{"compound": "InGa4P2Sb3", "space_group": "Imm2", "method": "PBEsol", "V/N [Å³/atom]": 25.8}
{"compound": "In7N2PAs4", "space_group": "#44", "method": "r²SCAN", "V/N [Å³/atom]": 23.8}
{"compound": "Ga4BSbAs4", "space_group": "#44", "method": "PET-OMAD-S (machine-learned potential)", "V/N [Å³/atom]": 21.7}
{"compound": "Pt", "space_group": "#166", "system": "(0001) plane strained biaxially by -2%", "method": "MEAM (force field)", "V/N [Å³/atom]": 14.8, "observed": "unstrained Pt (Fm-3m): volume = 15.08 Å³/atom (diffraction)"}
{"compound": "TaWZr2C4", "space_group": "#166", "method": "PET-MAD-S 1.6 (machine-learned potential)", "V/N [Å³/atom]": 11.8}
{"compound": "Nb5W2", "space_group": "#166", "method": "r²SCAN", "V/N [Å³/atom]": 17.3}
{"compound": "BaAg2AlTe4", "space_group": "#121", "method": "PET-MAD-S 1.6 (machine-learned potential)", "V/N [Å³/atom]": 31.9}
{"compound": "Ru3Ir4Co", "space_group": "#38", "system": "[100] axis strained uniaxially by +3%", "method": "MACE-MPA-0 (machine-learned potential)", "V/N [Å³/atom]": 14.1}
{"compound": "UCuGa", "space_group": "P-62m", "method": "r²SCAN", "V/N [Å³/atom]": 18.4}
{"compound": "ScTaPt4Ga2", "space_group": "#187", "system": "under an applied pressure of 6 GPa", "method": "HSE12s+SOC", "V/N [Å³/atom]": 16.0}
{"compound": "bcc Sr", "system": "(111) plane strained biaxially by +1.5%", "method": "PBEsol", "V/N [Å³/atom]": 52.5, "observed": "unstrained Sr (Fm-3m): volume = 56.32 Å³/atom (diffraction)"}
{"compound": "Ti3CoS6", "space_group": "#148", "method": "PET-OMat-S (machine-learned potential)", "V/N [Å³/atom]": 16.7}
{"compound": "YS2", "space_group": "#14", "method": "r2SCANh", "V/N [Å³/atom]": 20.2}
{"compound": "BaB2O3F2", "space_group": "#157", "method": "SCAN+rVV10", "V/N [Å³/atom]": 10.7}
{"compound": "CaH2", "space_group": "#225", "system": "(001) plane strained biaxially by -0.5%", "method": "LAK", "V/N [Å³/atom]": 13.2, "observed": "unstrained CaH2 (Pnma): volume = 12.25 Å³/atom (150 K, diffraction)"}
{"compound": "GaAlPAs", "space_group": "#156", "system": "(0001) plane strained biaxially by +3%", "method": "PBEsol", "V/N [Å³/atom]": 22.5}
{"compound": "LaZrNO2", "space_group": "Pmma", "method": "PBEsol", "V/N [Å³/atom]": 14.2}
{"compound": "NbMo2Se4Te2", "space_group": "#156", "method": "rev-vdW-DF2", "V/N [Å³/atom]": 23.1}
{"compound": "ZrNi2As2", "space_group": "#139", "method": "PBEsol", "V/N [Å³/atom]": 14.7}
{"compound": "Ba4Rh2AgAuN2", "space_group": "P4/mmm", "system": "P4/mmm order with 0% unlike pairs", "method": "PET-OMat-S (machine-learned potential)", "V/N [Å³/atom]": 25.9}
{"compound": "LiSr2AgP2", "space_group": "#59", "method": "PET-OMat-S (machine-learned potential)", "V/N [Å³/atom]": 23.1}
{"compound": "Ru2IrO6", "space_group": "P-3m1", "system": "+0.8% biaxial strain in the (0001) plane", "method": "r²SCAN", "V/N [Å³/atom]": 9.5}
{"compound": "MgCeRu2P2", "space_group": "#164", "method": "PBEsol", "V/N [Å³/atom]": 16.0}
{"compound": "CdMnTe2", "space_group": "#8", "system": "(001) plane strained biaxially by +1%", "method": "r²SCAN", "V/N [Å³/atom]": 33.8}
{"compound": "CuBSSe", "space_group": "#9", "system": "(100) plane strained biaxially by +0.8%", "method": "HSE06", "V/N [Å³/atom]": 15.7}
{"compound": "VTaGe", "space_group": "I4/mmm", "method": "r²SCAN", "V/N [Å³/atom]": 16.1}
{"compound": "GaGeSb", "space_group": "#164", "method": "r²SCAN", "V/N [Å³/atom]": 27.0}
{"compound": "C14H26NiO6", "space_group": "#2", "method": "rVV10", "V/N [Å³/atom]": 8.2, "observed": "volume = 8.66 Å³/atom (293 K, diffraction)"}
{"compound": "PbMoSe4", "space_group": "#2", "method": "PET-OMat-S (machine-learned potential)", "remark": "doubtful: it relaxed to a cell whose proportions differ from the given one's by over 8%", "V/N [Å³/atom]": 27.2}
{"compound": "VRe7", "space_group": "P4/mmm", "method": "HSE06", "V/N [Å³/atom]": 14.4}
{"compound": "YMnFeGe2", "space_group": "I-4m2", "system": "+1.5% biaxial strain in the (001) plane", "method": "PBEsol", "V/N [Å³/atom]": 16.1}
{"compound": "ScHfCu4Ga2", "space_group": "#123", "method": "PBEsol", "V/N [Å³/atom]": 15.0}